Compound  Space group  System  Theory  E_form [eV atom⁻¹]  measured
Tl3TiCl7  Cm, no. 8  -  r2SCAN+rVV10  -1.5  -
sodium tetrahydrogallate  Cmcm, no. 63  -  DFT-r2SCAN  -0.2  -
Sr4Hf0.714Ti2.286O10  I4/mmm, no. 139  random solid solution  DFT-r2SCAN  -3.4  -
Be2TeSe  I-42d  -  DFT-r2SCAN  -0.7  -
TlYI4  C2/m, no. 12  -  r2SCAN+rVV10  -1.3  -
TaNbGaC  P63/mmc  random alloy  DFT-r2SCAN  -0.6  -
Gd3NpO4Br4  Amm2, no. 38  -  r2SCAN+rVV10  -3.1  -
Co3InSnS2  R-3m, no. 166  -  DFT-r2SCAN  -0.3  -
LiCaTmF6  P42nm, no. 102  -  DFT-r2SCAN  -4.0  -
CdGexSi1−xAs2 (x = 0.125)  I-42d, no. 122  random solid solution  r2SCAN+rVV10  -0.2  -
Ce3B2N4  Immm, no. 71  -  DFT-r2SCAN  -1.6  -
MnAl1−xIrx (x = 0.25)  P4/mmm, no. 123  random solid solution  DFT-r2SCAN  -0.4  -
Sc1.25Zr3.75Sn3  P63/mcm, no. 193  random solid solution  DFT-r2SCAN  -0.7  -
NbTeSeI2  C2/m, no. 12  -  r2SCAN+rVV10  -0.6  -
GeS1−xSex (x = 0.5)  Pnma, no. 62  random solid solution  r2SCAN+rVV10  -0.2  -
SrxCa1−xV3O7 (x = 0.625)  Pnma, no. 62  random solid solution  r2SCAN+U  -2.7  -
LuTiO3  Pnma, no. 62  -  r2SCAN+U  -3.6  -
Lu6Ge4O17  P2/c, no. 13  -  DFT-r2SCAN  -3.0  -
Zr8C3N2  C2/m, no. 12  -  DFT-r2SCAN  -1.1  -
CuTi2O2(PO4)2  P21/c, no. 14  -  DFT-r2SCAN  -2.6  -
Ba2Ag2NiO2Se2  I4/mmm, no. 139  -  DFT-r2SCAN  -1.5  -
Ti3Sn  Cmcm  -  DFT-r2SCAN  -0.3  -
SbP5  Cm  -  r2SCAN+rVV10  0.1  -
CdxZn1−xGeP2 (x = 0.5)  I-42d, no. 122  random solid solution  DFT-r2SCAN  -0.2  -
antimony triselenide  C2/m, no. 12  -  r2SCAN+rVV10  -0.3  Sb2Se3 (Pnma): formation enthalpy = -30.5 kcal/mol, or -0.265 eV/atom (298 K, high-temperature calorimetry)
Re2TeSeS2  P-1, no. 2  -  r2SCAN+rVV10  -0.5  -
Li4BaZn3F12  R32, no. 155  -  DFT-r2SCAN  -3.0  -
ScxMg1−xS (x = 0.5)  Fm-3m, no. 225  random solid solution  DFT-r2SCAN  -1.8  -
perovskite PrMnO3  -  -  r2SCAN+U  -2.9  -
monoclinic silver(I) carbonate  -  -  DFT-r2SCAN  -0.8  formation enthalpy = -505.8 kJ/mol (powder, 298 K, standard thermochemical value)
ZnSe0.891S0.109  F-43m  random alloy  DFT-r2SCAN  -0.9  -
cubic perovskite strontium metasilicate  -  -  DFT-r2SCAN  -3.0  SrSiO3 (C2/c): formation enthalpy = -1633.9 kJ/mol (298 K)